Computed values

We ran DFT (r2SCAN) on ordered Sn0.2Ge0.8Se (C2/m, monoclinic) and found that its cell volume per atom is 23 Å^3/atom.
When Ti4FeRu3 (Pmmm) is calculated with DFT (r2SCAN), the cell volume per atom is 14 Å^3/atom.
When Ti13Co8Al9 (R3m, rhombohedral) is calculated with DFT (r2SCAN), the cell volume per atom is 14 Å^3/atom.
When Cm(HF)(BF4)2F (P21/m, monoclinic) is calculated with DFT (r2SCAN), the cell volume per atom is 12 Å^3/atom.
We ran DFT (r2SCAN) on CoRu4Al5 (P4/mmm, tetragonal) and found that its cell volume per atom is 13 Å^3/atom.
We ran DFT (r2SCAN) on Sr4Pt9Al24 (P-1, triclinic) and found that its cell volume per atom is 18 Å^3/atom.
When Ba2NiPtO6 (P-3m1, trigonal) is calculated with r2SCAN+U, the cell volume per atom is 14 Å^3/atom.
We ran r2SCAN+rVV10 on Cs3BaHg2Cl9 (P-3m1, trigonal) and found that its cell volume per atom is 33 Å^3/atom.
We ran DFT (r2SCAN) on Pt14AuIn (Amm2, orthorhombic) and found that its cell volume per atom is 16 Å^3/atom.
We ran DFT (r2SCAN) on GeF3 (P42/mcm) and found that its cell volume per atom is 12 Å^3/atom.
When LaAu2In3 (C2/m, monoclinic) is calculated with DFT (r2SCAN), the cell volume per atom is 24 Å^3/atom.
We ran r2SCAN+U+rVV10 on Fe(NO3)3·5H2O (P-1, triclinic) and found that its cell volume per atom is 9 Å^3/atom. In experiments on it, the volume is 9.26 Å³/atom (100 K, diffraction).
We ran DFT (r2SCAN) on MoNiSi (P21/m, monoclinic) and found that its cell volume per atom is 13 Å^3/atom.
We ran r2SCAN+U on Ca2Fe(PO4)2·2H2O (P-1) and found that its cell volume per atom is 10 Å^3/atom.
When Y2Pd6Si (Fm-3m, cubic) is calculated with DFT (r2SCAN), the cell volume per atom is 18 Å^3/atom.
We ran r2SCAN+rVV10 on InSnSeI (P3m1, trigonal) and found that its cell volume per atom is 33 Å^3/atom.
We ran r2SCAN+rVV10 on CsScCl4 (Pbcn, orthorhombic) and found that its cell volume per atom is 36 Å^3/atom.
We ran DFT (r2SCAN) on Ca3AlGe2 (Pnma, orthorhombic) and found that its cell volume per atom is 26 Å^3/atom.
When Ti3Zn2Al2 (Immm, orthorhombic) is calculated with DFT (r2SCAN), the cell volume per atom is 16 Å^3/atom.
When Ti3AuIn2 (P4/mmm, tetragonal) is calculated with DFT (r2SCAN), the cell volume per atom is 19 Å^3/atom.
We ran r2SCAN+rVV10 on K2AuBr2Cl2 (Fmmm, orthorhombic) and found that its cell volume per atom is 30 Å^3/atom.
We ran DFT (r2SCAN) on La2PdAg (Amm2) and found that its cell volume per atom is 27 Å^3/atom.
We ran r2SCAN+rVV10 on SrLaAuSe3 (Pnma, orthorhombic) and found that its cell volume per atom is 27 Å^3/atom.
When CuMn4S8 (F-43m) is calculated with DFT (r2SCAN), the cell volume per atom is 18 Å^3/atom.
We ran DFT (r2SCAN) on CaLa2Ir9 (R-3m, rhombohedral) and found that its cell volume per atom is 18 Å^3/atom.
We ran DFT (r2SCAN) on Mg2Pt (Pnma, orthorhombic) and found that its cell volume per atom is 18 Å^3/atom.
When NaLiGeF6 (P312, trigonal) is calculated with DFT (r2SCAN), the cell volume per atom is 12 Å^3/atom.
When Ba2PdAg3Sb4 (P-4m2, tetragonal) is calculated with r2SCAN+rVV10, the cell volume per atom is 26 Å^3/atom.
When MgPt5Sb (P4/mmm, tetragonal) is calculated with DFT (r2SCAN), the cell volume per atom is 17 Å^3/atom.
We ran DFT (r2SCAN) on Y2Pd4Pt2B (I4/mmm, tetragonal) and found that its cell volume per atom is 16 Å^3/atom.
We ran DFT (r2SCAN) on NbNiIn (I4mm) and found that its cell volume per atom is 16 Å^3/atom.
When C6H16N2O6P2Pb (C2/c, monoclinic) is calculated with r2SCAN+rVV10, the cell volume per atom is 9 Å^3/atom. In experiments on C6H16N2O6P2Pb (C2/c), the volume is 9.24 Å³/atom (100 K, diffraction).